{"formula": "MoZrSe3Te", "sg": "P3m1", "xc": "optB88-vdW", "density of states within about 0.2 eV of the Fermi level [states/eV per atom]": 0.411}
{"formula": "SnHg2BaO5", "sg": "P3m1", "case": "at the lattice parameters of PbHg2SnO5", "xc": "PBE+D3(BJ)", "density of states within about 0.2 eV of the Fermi level [states/eV per atom]": 0.492}
{"formula": "Ni3TeP3Cl3", "sg": "R3", "case": "-0.8% uniaxial strain along [0001]", "xc": "PBE+D3(BJ)", "density of states within about 0.2 eV of the Fermi level [states/eV per atom]": 0.644, "energy relative to the unstrained cell [meV/atom]": 0.131, "uniaxial stress, positive in tension [GPa]": -0.245}
{"formula": "Al3TiN4", "sg": "P-43m", "case": "under 4 GPa", "xc": "DFT-PBEsol", "density of states within about 0.2 eV of the Fermi level [states/eV per atom]": 0.461}
{"formula": "InAg", "sg": "P3m1", "case": "[0001] axis strained uniaxially by +0.8%", "xc": "SCAN", "remark": "doubtful", "density of states within about 0.2 eV of the Fermi level [states/eV per atom]": 0.302}
{"formula": "NiMn2SSe2", "sg": "P3m1", "xc": "DFT (r2SCAN)", "remark": "doubtful", "density of states within about 0.2 eV of the Fermi level [states/eV per atom]": 0.230, "spin polarisation near the Fermi level [%]": 99.59, "largest spin moment on one atom [μB]": 4.205}
{"formula": "Cu4InBi", "sg": "P-6m2", "xc": "DFT (r2SCAN)", "density of states within about 0.2 eV of the Fermi level [states/eV per atom]": 0.300}
{"formula": "NiPt", "sg": "P2", "case": "+0.8% uniaxial strain along [001]", "experimental value": "unstrained Ni0.5Pt0.5 (alloy, Fm-3m): ordered moment = 0.28 μB (for Ni, magnetic diffuse neutron scattering)", "xc": "DFT-PBE", "density of states within about 0.2 eV of the Fermi level [states/eV per atom]": 1.567, "spin polarisation near the Fermi level [%]": -58.46, "largest spin moment on one atom [μB]": 0.813, "energy relative to the unstrained cell [meV/atom]": 0.633, "uniaxial stress, positive in tension [GPa]": 1.877}
{"formula": "HfWS3Te", "sg": "P3m1", "case": "under 0.5 GPa", "xc": "r2SCAN+rVV10", "density of states within about 0.2 eV of the Fermi level [states/eV per atom]": 0.397}
{"formula": "NiCo2Pt", "sg": "P3m1", "xc": "revTPSS", "density of states within about 0.2 eV of the Fermi level [states/eV per atom]": 0.822, "mean Fermi velocity [10⁵ m/s]": 3.766, "spin polarisation near the Fermi level [%]": -59.90, "largest spin moment on one atom [μB]": 1.800}
{"formula": "Fe2SmSb2", "sg": "I4/mmm", "xc": "DFT-PBE", "density of states within about 0.2 eV of the Fermi level [states/eV per atom]": 2.015, "spin polarisation near the Fermi level [%]": 48.58, "largest spin moment on one atom [μB]": 5.529}
{"formula": "PtRuS4", "sg": "Cmmm", "case": "under 3 GPa", "xc": "DFT-PBE", "density of states within about 0.2 eV of the Fermi level [states/eV per atom]": 0.910}